First-principles data

Mg2MnWO6 in R3; HSE06; calculated least direct gap 3.12 eV; calculated band gap with spin-orbit coupling 2.99 eV
Cd2ZnSe2S in Cmc21; HSE06; calculated least direct gap 1.98 eV
As2Te2S in R-3m; HSE06; calculated least direct gap 1.09 eV; calculated band gap with spin-orbit coupling 0.83 eV
ZrP4O12 in Pbcn; HSE06; calculated least direct gap 6.32 eV
perovskite LaScO3; HSE06; calculated least direct gap 5.87 eV; density 5.81 g/cm³; energy above competing phases -43 meV/atom; vs lab value: band gap = 6.0 eV (onset of optical conductivity), density = 5.786 g/cm³ (perovskite, from unit-cell volume)
MoSI in F-43m; HSE06; calculated least direct gap 1.95 eV
Al5Sb3Te3 in Cm; HSE06; calculated least direct gap 1.25 eV; calculated band gap with spin-orbit coupling 1.18 eV
SrMo2O5(SeO3)2 in P-1; HSE06; calculated least direct gap 4.15 eV; calculated band gap with spin-orbit coupling 4.07 eV; density 3.97 g/cm³; energy above competing phases -18 meV/atom
Hg2SnSiP4 in I-4; r2SCANh; calculated least direct gap 1.29 eV; density 6.05 g/cm³; energy above competing phases 8 meV/atom
MgHg4Te5 in I-4; HSE06; calculated least direct gap 0.63 eV
Ba2CaWO6 in Fm-3m; PBE0; calculated least direct gap 5.12 eV; density 6.67 g/cm³; energy above competing phases -63 meV/atom; vs lab value: Ba2CaWO6 (I4/m): band gap = 3.6 eV (powder, diffuse reflectance)
Ba5Yb8Zn4O21 in I4/m; HSE06; calculated least direct gap 4.24 eV; density 8.44 g/cm³; energy above competing phases 16 meV/atom
tetradymite (Bi2Te2S) in R-3m; HSE06; calculated least direct gap 0.78 eV; vs lab value: band gap = 0.22 eV (polycrystal, from the Seebeck coefficient against temperature)
SrTaO2N in P4/mmm; HSE06; calculated least direct gap 1.62 eV; calculated band gap with spin-orbit coupling 1.50 eV; vs lab value: SrTaO2N (perovskite, I4/mcm): optical gap = 2.2 eV (diffuse reflectance); SrTaO2N (tetragonal perovskite, I4/mcm): band gap = 2.1 eV (powder, diffuse reflectance)
CaNbO4 in P21/c; HSE06; calculated least direct gap 2.79 eV; calculated band gap with spin-orbit coupling 2.79 eV; density 3.98 g/cm³; energy above competing phases 205 meV/atom
CdZn3S4 in P-43m; HSE06; calculated least direct gap 2.95 eV; calculated band gap with spin-orbit coupling 2.92 eV; vs lab value: Cd0.25Zn0.75S (alloy, P63mc): band gap = 3.2 eV (film, optical absorption)